* triclinic Sr$_3$La$_2$Hf$_3$O$_{12}$ (P1): HSE06 calculated band gap 5.26 eV
* Mn3ZnN (Pm-3m): PBE calculated band gap 0.00 eV
* Li$_2$WO$_4$-IV: HSE06 calculated band gap 5.30 eV; vs experiment: Li2WO4 (R-3): optical gap = 3.5 eV (indirect allowed Tauc fit, UV-Vis Kubelka-Munk Tauc plot)
* rhombohedral Ca$_4$FeSe$_5$ (R$\bar{3}$m): r2SCAN calculated band gap 0.89 eV
* tetragonal CsKHgTe$_2$ (I$\bar{4}$m2): HSE06 calculated band gap 0.59 eV
* NaPbSbTe3 (Cm): r2SCAN+rVV10 calculated band gap 0.67 eV
* tetragonal HgBeF$_4$ (I4$_1$/amd): HSE06 calculated band gap 5.19 eV
* Be(BF4)2 (C2): r2SCAN calculated band gap 9.23 eV
* antifluorite K$_2$O: HSE06 calculated band gap 3.15 eV
* rhombohedral Cs$_4$HgSb$_2$ (R$\bar{3}$m): r2SCAN+rVV10 calculated band gap 1.08 eV
* hexagonal KPd$_2$Tl (P6$_3$/mmc): r2SCAN calculated band gap 0.00 eV
* hexagonal KNaC$_2$ (P6$_3$/mmc): r2SCAN calculated band gap 3.91 eV
* hexagonal Gd$_2$PtAs$_2$ (P6$_3$/mmc): r2SCAN calculated band gap 0.00 eV
* K2Hg6S7 (P-421m): HSEsol calculated band gap 1.42 eV; vs experiment: band gap = 1.51 eV
* hexagonal Li$_4$BrF$_3$ (P$\bar{6}$2c): HSE06 calculated band gap 6.66 eV
* trigonal Mg$_3$Zn$_3$As$_4$ (P3m1): r2SCAN+rVV10 calculated band gap 0.67 eV
* monoclinic Li$_5$GeN$_3$ (C2/m): DD-r2SCANH with spin-orbit coupling calculated band gap 4.74 eV
* monoclinic K$_2$Ag$_2$SnSe$_4$ (P2/c): HSE06 calculated band gap 1.79 eV; vs experiment: K2Ag2SnSe4 (monoclinic): band gap = 1.8 eV (single crystal)
* Ca4Bi2Se2S5 (R-3m): HSE06 calculated band gap 1.98 eV
* BaAl2O(BO3)2 (R32): HSE06 calculated band gap 6.38 eV; vs experiment: optical gap = 6.19 eV
* rhombohedral Be$_3$Al$_2$Si$_5$C$_8$ (R3m): HSE06 calculated band gap 1.88 eV
* Cs$_2$AgSbCl$_6$ double perovskite (Fm$\bar{3}$m): HSE06 calculated band gap 2.15 eV
* half-Heusler LuPtBi (F-43m): HSE06 calculated band gap 0.00 eV
* rhombohedral MgPtF$_6$ (R$\bar{3}$): r2SCAN calculated band gap 3.03 eV